Task: estimate the PBEsol+DMFT result for ZrNbCN (No. 160).
Answer: largest persistent d-electron local moment in the paramagnet 0.046 Bohr magnetons, largest instantaneous d-electron local moment 1.642 Bohr magnetons and mass enhancement m*/m 1.060

Task: estimate the PBEsol result for Ga3InP2As2 (No. 160) (+3.38% [0001]/[1-100] shear strain).
Answer: lowest optical phonon frequency at Γ (imaginary shown as negative) 39.57 cm-1

Task: estimate the PBEsol result for Hf3ZrCN3 (P4/mmm) (remark: without LO-TO splitting).
Answer: highest optical phonon frequency at Γ 593 cm-1

Task: estimate the PBEsol result for Au4Al3Ca (No. 123).
Answer: bulk elastic modulus 103 GPa

Q: What does PBEsol give for KRbSb2S4 (No. 5)?
A: The shear sound speed (polycrystalline) is 1.546 km/s and the Debye temperature derived from elastic moduli is 164.5 K.

Q: What does SevenNet-0 (machine-learned potential) give for Nb2SrSe6 (No. 12) (remark: without LO-TO splitting)?
A: The highest optical phonon frequency at Γ is 277 cm-1.

Q: What does B3PW91 give for PbSnSSe (No. 8) (remark: doubtful: the cells may differ in a second way, such as a distortion that only some of them made, so their differences needn't come from the stated change)?
A: The calculated energy band gap is 0.79 eV.

Q: What does r2SCAN+D3(BJ) give for SnIrSe4 (No. 12) (biaxially strained by -1.6% in the (100) plane)?
A: The volume per atom is 22.7 Å³ per atom.

Task: estimate the HSE06 result for ZnPd2Mg2 (No. 71).
Answer: calculated energy band gap 0.00 eV

Q: What does LDA give for TaNiGa (F-43m)?
A: The volume per atom is 14.9 Å³ per atom.

Q: What does MACE-MPA-0 (machine-learned potential) give for AuNiPt4 (No. 123)?
A: The G_VRH is 57.59 GPa, the E_VRH is 158.8 GPa, the elastic modulus C11 is 334.1 GPa, the elastic modulus C12 is 139.5 GPa, the elastic modulus C13 is 188.5 GPa and the elastic modulus C33 is 266.5 GPa.

Task: estimate the PET-OMAD-S (machine-learned potential) result for Ni3PdIn4 (Im-3m).
Answer: G_VRH 36.92 GPa, E_VRH 101.0 GPa, maximum zone-centre vibrational frequency of the computational cell 209.2 cm-1, formation energy referenced to the Pm-3m phases of PdIn and NiIn 20.61 meV/atom, Poisson's ratio (Voigt–Reuss–Hill average) 0.367 and polycrystalline P-wave velocity 4.223 km/s

Task: estimate the r2SCAN+rVV10 result for SrGe2Br6 (C2/m).
Answer: lowest optical phonon frequency at Γ (imaginary shown as negative) -59.62 cm-1

Q: What does HSE06 give for Sn2Mn (No. 123) (remark: not the ground state)?
A: The volume per atom is 25.2 Å³ per atom.
Measurements on Sn2Mn (I4/mcm) find a volume of 19.94 Å³/atom (157 K, diffraction).

Q: What does HSE06 give for InTiAg2O4 (No. 12) (remark: not the ground state)?
A: The volume per atom is 13.9 Å³ per atom.

Q: What does HSE06 give for Mo4NbTi (No. 216)?
A: The bulk elastic modulus is 233 GPa.